Calculated properties

[PBEsol] ordered PbSn₂Se₁.₅Te₁.₅ (space group P2/m), -2.4% equibiaxial strain in (001): calculated VBM–CBM gap = 0.00 eV
[HSE06@PBE] antifluorite Mg₂Si: calculated VBM–CBM gap = 0.61 eV; vs experiment: band gap = 0.77 eV (extrapolated to 0 K)
[PBE] Ta₂NbW₃ (space group Cmmm), biaxially strained by +2% in the (001) plane, cell otherwise fixed: calculated VBM–CBM gap = 0.00 eV
[PBEsol] GeSi₂N₄ (space group R3m), at 16 gigapascals: calculated VBM–CBM gap = 2.70 eV
[LDA] CdZn3O4 (space group P3m1): calculated VBM–CBM gap = 0.24 eV; vs experiment: CdZn3O4 (alloy, P63mc): band gap = 2.46 eV (film, near-band-edge luminescence)
[HSE06@PBE] BN (space group Fmm2), -1% uniaxial strain along [010]: calculated VBM–CBM gap = 4.55 eV; vs experiment: unstrained BN (h-BN, P63/mmc): band gap = 6.1 eV
[LDA] PbSnO₃ (space group P4mm): calculated VBM–CBM gap = 1.13 eV; vs experiment: PbSnO3 (Fd-3m): band gap = 2.8 eV (powder, UV-vis diffuse reflectance)
[r2SCAN] GaBBi₂ (space group P3m1): calculated VBM–CBM gap = 0.00 eV
[HSE06@PBE] ordered W₀.₂₅Mo₀.₇₅S₂ (space group Pmm2), biaxially strained by +2% in the (010) plane, cell otherwise fixed: calculated VBM–CBM gap = 1.09 eV
[r2SCANh] PbGe₂Se₃ (space group Immm): calculated VBM–CBM gap = 0.51 eV
[PBE0@PBE] ordered GaP₀.₂₅As₀.₇₅ (space group Amm2), +1.5% equibiaxial strain in (001): calculated VBM–CBM gap = 1.99 eV; vs experiment: GaP0.25As0.75 (alloy, F-43m): band gap = 1.72 eV (film, photoluminescence)
[GW (G₀W₀@PBE)] InAlO₃ (space group R3c): calculated VBM–CBM gap = 4.10 eV
[PBE0] ordered Mg₀.₅Cd₀.₅Se₀.₇₅Te₀.₂₅ (space group P3m1), biaxially strained by +3.6% in the (0001) plane, cell otherwise fixed: calculated VBM–CBM gap = 2.37 eV
[HSE06+D3(BJ)] BeZnS₂ (space group R3m), +1% equibiaxial strain in (0001): calculated VBM–CBM gap = 3.94 eV
[TPSS] LaB₆ (space group Pm3̄m), at the lattice parameters of GdB₆: calculated VBM–CBM gap = 0.00 eV
[GW (G₀W₀@PBE)] ScAlO₃ (space group R32), +1.5% equibiaxial strain in (101̄0): calculated VBM–CBM gap = 6.89 eV
[PBE] ordered AgGa₀.₅Al₀.₅S₂ (space group Fmm2): calculated VBM–CBM gap = 0.91 eV
[HSE06@PBE] BiSbTe₃ (space group P3m1): calculated VBM–CBM gap = 0.52 eV
[PBEsol] ScN (space group Fm3̄m), at the lattice parameters of TbN: calculated VBM–CBM gap = 0.21 eV; vs experiment: unstrained ScN (rock salt, Fm-3m): band gap = 1.2 eV (ARPES)
[PBE] AlBiO4 (space group P-421m): calculated VBM–CBM gap = 0.61 eV
[LDA] ordered Cd₀.₆Zn₀.₄S (space group R3m), [112̄0] axis strained uniaxially by -1%: calculated VBM–CBM gap = 0.84 eV
[PBE] IrNbS₄, ultrathin sheet, at the lattice parameters of TaNbS₄ (remark: doubtful: the gap is so narrow that the bands may be crossed or inverted): calculated VBM–CBM gap = 0.07 eV
[rev-vdW-DF2] ZrSeTe (space group P3m1): calculated VBM–CBM gap = 0.00 eV
[r2SCAN0] CdZn3S2Se2 (space group P3m1), +1.2% uniaxial strain along [1-100]: calculated VBM–CBM gap = 2.73 eV